Computed values

calcium magnesium orthosilicate olivine by HSE06+D3 -> B0 116 GPa [measured: bulk modulus 113 GPa (monticellite, single crystal, pressure derivative assumed 4, static compression XRD)]
alpha-CsCl (Pm-3m), on the r2SCAN+rVV10 structure by RPA -> B0 20 GPa [measured: bulk modulus 18.2 GPa (CsCl type, 300 K, adiabatic)]
Ni31Si12 (P321) by HSEsol -> B0 236 GPa
FeAl2O4 (Fd-3m) by vdW-DF-cx -> B0 195 GPa [measured: bulk modulus 211 GPa]
Cr3C2 (Pnma) by rev-vdW-DF2 -> B0 331 GPa [measured: bulk modulus 319 GPa (polycrystal, ultrasonic interferometry)]
B2 MgY by BLYP -> B0 38 GPa [measured: bulk modulus 42 GPa (Voigt average from measured stiffnesses)]
Ti₂CS (P6₃/mmc) by BEEF-vdW -> B0 176 GPa [measured: bulk modulus 191 GPa (powder, synchrotron X-ray diffraction in a diamond anvil cell to 47 GPa)]
zinc blende ZnS (F4̄3m) by LDA -> B0 86 GPa [measured: bulk modulus 77.1 GPa (cubic)]
orthorhombic cobalt monophosphide by MS2 -> B0 190 GPa
lithium iodide (Fm3̄m) by vdW-DF2 -> B0 19 GPa [measured: bulk modulus 16.8 GPa (piston volume)]
hexagonal rhenium diboride (P6₃/mmc) by B3LYP -> B0 341 GPa [measured: bulk modulus 317 GPa (polycrystal, 300 K, resonant ultrasound spectroscopy)]
langasite-type catangasite by vdW-DF2 -> B0 98 GPa